{"compound": "LaRhAs", "space_group": "I41md", "method": "r2SCAN meta-GGA", "volume per atom [Å^3/atom]": 22.0, "measured": "volume = 21.84 Å³/atom (diffraction)"}
{"compound": "Re2SSe3", "space_group": "P-3m1", "method": "SevenNet-l3i5 (machine-learned potential)", "remark": "doubtful: it includes the strain energy of another functional's geometry", "ΔEf [eV/atom]": -0.11}
{"compound": "Si2CGe", "space_group": "Cm", "system": "+1.2% [010]/[001] shear strain", "method": "DFT-LDA", "N(E) within ~0.2 eV of EF [states/eV per atom]": 0.130}
{"compound": "Mg5Cd3Se8", "space_group": "P222", "method": "WC", "remark": "without LO-TO splitting", "maximum zone-center phonon frequency (no LO-TO splitting) [1/cm]": 328}
{"compound": "bcc Na", "method": "MS2", "computed band gap Eg [eV]": 0.00, "measured": "band gap = 0 eV (bcc, a metal, no gap)"}
{"compound": "ZnTe", "system": "under biaxial strain of +2.4% in the (001) plane", "method": "DFT (PBE)", "remark": "without LO-TO splitting", "maximum zone-center phonon frequency (no LO-TO splitting) [1/cm]": 162, "measured": "unstrained ZnTe (F-43m): highest zone-centre phonon = 176.8 cm⁻¹ (inelastic neutron scattering at room temperature)"}
{"compound": "GeSiO4", "space_group": "F-43m", "method": "DFT (PBE)", "calculated density [g/cm^3]": 2.368, "mean distance to the closest neighbouring atom [Å]": 1.636, "cell parameter a [Å]": 7.731, "average distance from the Ge site to its 4 nearest neighbors [Å]": 1.730}
{"compound": "Mo2Co3Ni3", "space_group": "P4mm", "method": "DFT (PBEsol)", "remark": "doubtful: it includes the strain energy of another functional's geometry", "ΔEf [eV/atom]": 0.02}
{"compound": "HfSn3O8", "space_group": "C222", "system": "under biaxial strain of -2.25% in the (001) plane, other dimensions fixed", "method": "r2SCAN meta-GGA", "strain energy [meV per atom]": 17.57, "half-trace of the in-plane stress tensor (compression negative) [GPa]": -8.992}
{"compound": "GeS", "space_group": "P63/mmc", "method": "PW91", "remark": "doubtful: it includes the strain energy of another functional's geometry", "energy relative to the rock-salt phase [meV per atom]": 89.15}
{"compound": "CdTe", "system": "under biaxial strain of -1% in the (001) plane", "method": "SevenNet-0 (machine-learned potential)", "lowest ω_opt(Γ) (< 0 if imaginary) [1/cm]": 128.0}
{"compound": "Mg5Zn2O7", "space_group": "Immm", "method": "r2SCAN meta-GGA", "cell parameter a [Å]": 2.986, "lattice parameter b [Å]": 4.217, "unit cell dimension c [Å]": 20.90, "calculated density [g/cm^3]": 4.599, "mean distance to the closest neighbouring atom [Å]": 2.100}